Computed values

Calculations on spinel CdCr2S4 (Fd-3m) with DFT (r2SCAN) yield a spin contribution to the Cr magnetic moment of 2.81 μ_B. In the lab, CdCr2S4 (Fd-3m) shows an ordered moment of 3 μB (normal cubic spinel, single crystal, for Cr, 2 K, SQUID magnetometry).
With LAK, we obtain for CrSi (P213) a spin contribution to the Cr magnetic moment of 2.14 μ_B.